Formula & Symmetry & Theory & Result & measured \\
\hline
CsGdCdSe3 & Cmcm & r²SCAN+rVV10 shifted to the HSE06 gap & refractive index at long wavelengths 2.31; electronic permittivity 5.34; refractive index at 589 nm 2.45; birefringence at long wavelengths 0.120; birefringence at 589 nm 0.157; Abbe number 12 & - \\
Rb4Mg3Cl10 & I4/mmm & r²SCAN+rVV10 shifted to the HSE06 gap & refractive index at long wavelengths 1.66; electronic permittivity 2.76; refractive index at 589 nm 1.68; birefringence at long wavelengths 0.001; birefringence at 589 nm 0.001; Abbe number 51 & - \\
Na3Y3NpTe8 & R-3m & r²SCAN+rVV10 shifted to the HSE06 gap & refractive index at long wavelengths 2.68; electronic permittivity 7.17; refractive index at 589 nm 2.94; birefringence at long wavelengths 0.249; birefringence at 589 nm 0.300; onset of direct absorption at 1 per μm 1.79 eV & - \\
monoclinic I₄InMnTl & P2₁/m & r²SCAN+U+rVV10 shifted to the HSE06 gap & refractive index at long wavelengths 2.29; electronic permittivity 5.25; refractive index at 589 nm 2.45; birefringence at long wavelengths 0.139; birefringence at 589 nm 0.175; Abbe number 11 & - \\
tetragonal Mg₃₀MnO₃₂Zn & P4/mmm & r²SCAN+U shifted to the HSE06 gap & refractive index at long wavelengths 1.71; electronic permittivity 2.93; refractive index at 589 nm 1.73; birefringence at long wavelengths 0.004; birefringence at 589 nm 0.005; Abbe number 61 & - \\
monoclinic Ag₂Cl₈Mg₃ & C2/m & r²SCAN shifted to the HSE06 gap & refractive index at long wavelengths 1.75; electronic permittivity 3.07; refractive index at 589 nm 1.78; birefringence at long wavelengths 0.023; birefringence at 589 nm 0.026; Abbe number 45 & - \\
cubic Ag₃O₄V & P4̄3n & r²SCAN shifted to the HSE06 gap & refractive index at long wavelengths 2.32; electronic permittivity 5.37; refractive index at 589 nm 2.50; onset of direct absorption at 1 per μm 2.50 eV; computed onset above band gap 0.40 eV; onset of direct absorption at 10 per μm 2.95 eV & - \\
tetragonal Ba₂F₈Th & I4/mmm & r²SCAN shifted to the HSE06 gap & refractive index at long wavelengths 1.46; electronic permittivity 2.14; refractive index at 589 nm 1.47; birefringence at long wavelengths 0.000; birefringence at 589 nm 0.000; Abbe number 87 & - \\
RbNiPS4 & I4/mcm & r²SCAN+rVV10 shifted to the HSE06 gap & refractive index at long wavelengths 1.99; electronic permittivity 3.97; refractive index at 589 nm 2.06; birefringence at long wavelengths 0.349; birefringence at 589 nm 0.417; Abbe number 18 & - \\
triclinic Cl₄Hg₂InTl & P1 & r²SCAN+rVV10 shifted to the HSE06 gap & refractive index at long wavelengths 2.28; electronic permittivity 5.19; refractive index at 589 nm 2.66; birefringence at long wavelengths 0.231; birefringence at 589 nm 0.573; onset of direct absorption at 1 per μm 2.07 eV & - \\
trigonal CDyN₂O₂Tb & P3m1 & r²SCAN shifted to the HSE06 gap & refractive index at long wavelengths 1.95; electronic permittivity 3.82; refractive index at 589 nm 1.99; birefringence at long wavelengths 0.320; birefringence at 589 nm 0.350; Abbe number 38 & - \\
tetragonal O₄VZn₂ & P4₁22 & r²SCAN+U shifted to the HSE06 gap & refractive index at long wavelengths 2.16; electronic permittivity 4.67; refractive index at 589 nm 2.25; birefringence at long wavelengths 0.067; birefringence at 589 nm 0.090; Abbe number 14 & - \\
tetragonal CdCu₂S₄Si & I4̄2m & r²SCAN shifted to the HSE06 gap & refractive index at long wavelengths 2.49; electronic permittivity 6.22; refractive index at 589 nm 2.66; birefringence at long wavelengths 0.011; birefringence at 589 nm 0.018; onset of direct absorption at 1 per μm 2.40 eV & - \\
trigonal CdClSeTl & P3m1 & r²SCAN+rVV10 shifted to the HSE06 gap & refractive index at long wavelengths 2.34; electronic permittivity 5.46; refractive index at 589 nm 2.54; birefringence at long wavelengths 0.073; birefringence at 589 nm 0.117; onset of direct absorption at 1 per μm 2.45 eV & - \\
Fe2SiO4 & R-3 & r²SCAN+U shifted to the HSE06 gap & refractive index at long wavelengths 1.93; electronic permittivity 3.73; refractive index at 589 nm 1.98; Abbe number 25; onset of direct absorption at 1 per μm 3.22 eV; computed onset above band gap 0.11 eV & Fe2SiO4 (Pnma): electronic permittivity = 3.5 (along b, 295 K, oscillator fit to polarized infrared reflectance); Fe2SiO4 (fayalite, Pnma): refractive index = 1.85 (approximate mean index) \\
orthorhombic BaClO₂Sb & Cmcm & r²SCAN shifted to the HSE06 gap & refractive index at long wavelengths 1.95; electronic permittivity 3.80; refractive index at 589 nm 2.00; birefringence at long wavelengths 0.109; birefringence at 589 nm 0.117; Abbe number 29 & - \\